DFT results

With GW (G₀W₀@PBEsol), we obtain for marcasite-type ruthenium diarsenide in Pnnm (pressure: 6 GPa) a theoretical energy gap of 0.79 eV. Experimentally, RuAs2 (Pnnm) at ambient pressure has a band gap of 0.69 eV (powder, temperature-dependent resistivity). With PBE+D3(BJ), we obtain for berndtite (tin disulfide) in P-3m1 ((0001) plane strained biaxially by -3%) a theoretical direct band gap of 1.857 eV. In the lab, unstrained SnS2 (P-3m1) shows a smallest direct gap of 2.88 eV (optical measurement). Calculations on SnCuLi2 in F-43m with PET-OMat-S (machine-learned potential) yield a bulk modulus B0 of 54 GPa. With PBE0@PBE, we obtain for rock-salt rubidium fluoride in Fm-3m a theoretical direct band gap of 8.745 eV. Experiment gives it a band gap of 10.3 eV. Calculations on vacancy-ordered double perovskite cesium hafnium iodide with PET-MAD-S 1.6 (machine-learned potential) yield a V/N of 44.7 Å^3/atom. Experiment gives it a volume of 43.46 Å³/atom (diffraction). With r2SCAN, we obtain for AlB2-type hafnium diboride an electrical resistivity at 300 K of 5.0 uOhm cm. Experimentally, it has a resistivity of 9 μΩ cm (hexagonal). With PET-OMAD-S (machine-learned potential), we obtain for alpha-copper gallium oxide (pressure: 5 GPa) an elastic stiffness coefficient c44 of 20.54 GPa, an isotropic Poisson ratio (VRH) of 0.363, a polycrystalline longitudinal sound velocity of 6.322 km/s, a polycrystalline shear wave velocity of 2.933 km/s and a Debye temperature derived from elastic moduli of 448.0 K. Calculations on ordered Sc0.5Al0.5N in P3m1 ((0001) plane strained biaxially by +2.4%) with PBEsol yield an ε⊥ (normal to the (0001) plane) of -4.559 %. Calculations on Au2Ba in P6/mmm ((10-10) plane strained biaxially by -0.5%) with PBEsol yield a near-Fermi-level density of states (DOS, window half-width ≈ 0.2 eV) of 0.337 states/eV per atom, a mean Fermi velocity ⟨vF⟩ of 6.102 10⁵ m/s, a polarization-averaged intraband plasma energy of 4.238 eV, an orientationally averaged ρλ figure of merit of 22.33 10⁻¹⁶ Ω m², a strain energy of 0.214 meV per atom and an average in-plane stress (σxx + σyy)/2 (tensile > 0) of -0.264 GPa. Calculations on Zn2MgO3 in I-4m2 ((100) in-plane biaxial strain of +2%, no out-of-plane cell relaxation) with rigid-ion Morse (force field) yield a strain energy of 8.886 meV per atom and an average in-plane stress (σxx + σyy)/2 (tensile > 0) of 5.768 GPa. With AM05, we obtain for L12 In3Sc (remark: doubtful: it includes the strain energy of another functional's geometry) a formation energy from the elements of -0.37 eV atom⁻¹. Calculations on ordered AlAs0.5P0.5 in R-3m with LDA yield a lowest zone-center optical phonon frequency (negative if imaginary) of 139.6 cm-1. Calculations on Ru2Nb in I4/mmm with PET-MAD-S 1.6 (machine-learned potential) yield a lowest zone-center optical phonon frequency (negative if imaginary) of 99.80 cm-1. Calculations on Mo in Im-3m (+0.8% biaxial strain in the (001) plane) with r2SCAN yield a V/N of 15.8 Å^3/atom. As measured, unstrained Mo (Im-3m) has a volume of 15.58 Å³/atom (diffraction). With AM05, we obtain for CuAu-ordered In0.5Ga0.5P in P-4m2 ((001) plane strained biaxially by -2%) a theoretical energy gap of 1.04 eV. Experiment gives unstrained In0.5Ga0.5P (alloy, F-43m) a band gap of 1.9 eV (295 K). With PBE+D3, we obtain for zinc-blende magnesium telluride a V/N of 33.9 Å^3/atom. Experimentally, MgTe (P63mc) has a volume of 33.00 Å³/atom (diffraction). Calculations on AlB2P2As in I-4m2 with HSE06@PBE yield a theoretical direct band gap of 1.419 eV. Calculations on zinc-blende gallium arsenide (ε_[110] = -0.5%, uniaxial) with r2SCAN yield a strain energy of 0.231 meV per atom and an axial stress under uniaxial loading (tensile positive) of -0.602 GPa. Calculations on D022 VAl3 in I4/mmm (+2% biaxial strain in the (001) plane) with LAK yield a mean Fermi velocity ⟨vF⟩ of 2.248 10⁵ m/s. Calculations on SrGe4 in I4/mmm with MACE-MPA-0 (machine-learned potential) yield a V/N of 23.3 Å^3/atom. With WC, we obtain for half-Heusler NiScSb in F-43m (under uniaxial strain of +2.4% in the [001] direction, other dimensions fixed) a strain energy of 6.141 meV per atom and an axial stress under uniaxial loading (tensile positive) of 4.756 GPa. Calculations on WNbC in Pmn2_1 (at the lattice parameters of VWC) with PBEsol yield an electrical resistivity at 300 K of 11.6 uOhm cm. With PBEsol, we obtain for LaB6 (lanthanum hexaboride) in Pm-3m (pressure: 5 GPa) a cell parameter a of 4.094 angstrom, a mass density of 4.932 g/cc, a mean NN distance of 1.828 angstrom, a minimum distance from B to its nearest neighbors of 1.632 angstrom, a d_max from B to its first coordination shell of 1.741 angstrom and a relative volume change of -2.609 %. When LaB6 (Pm-3m) at ambient pressure is measured, a = 4.157 Å (diffraction). When LaB6 (cubic, Pm-3m) at ambient pressure is measured, the density is 4.76 g/cm³ (298 K). With PBEsol, we obtain for ScAlGaN3 in P3m1 an ε(0) of 37.8. Calculations on zinc-blende SiGe in F-43m (+0.5% biaxial strain in the (001) plane) with LDA yield a CBM effective mass of 0.27 m₀. With HSE06, we obtain for MgGeN2 in P3m1 (-1.5% biaxial strain in the (0001) plane) a theoretical direct band gap of 1.604 eV. Measurements on MgGeN2 (Pna21) find a band gap of 4.28 eV (film, optical transmittance). Calculations on ordered Ge0.5Si0.5C in R3m with PBE0@PBE yield a theoretical direct band gap of 3.526 eV. With MACE-MPA-0 (machine-learned potential), we obtain for rhombohedral germanium telluride (pressure: 2 GPa) a V/N of 26.6 Å^3/atom. Experiment gives GeTe (Fm-3m) at ambient pressure a volume of 26.81 Å³/atom (diffraction). With PET-MAD-S 1.6 (machine-learned potential), we obtain for AlCuRu2 in Fm-3m a bulk modulus B0 of 209 GPa. With PBE0, we obtain for zinc-blende aluminum arsenide a theoretical energy gap of 2.80 eV. When it is measured, the band gap is 2.13 eV (indirect). With PET-OMAD-S (machine-learned potential), we obtain for RhAl (rhodium aluminide) in P6_3/mmc a formation energy from the elements of -0.76 eV atom⁻¹. As measured, RhAl (Pm-3m) has a formation enthalpy of -212.7 kJ/mol (powder, direct synthesis calorimetry). Calculations on Ca3NSb in Pm-3m (-1.6% uniaxial strain along [001]) with TASK yield a theoretical direct band gap of 1.294 eV.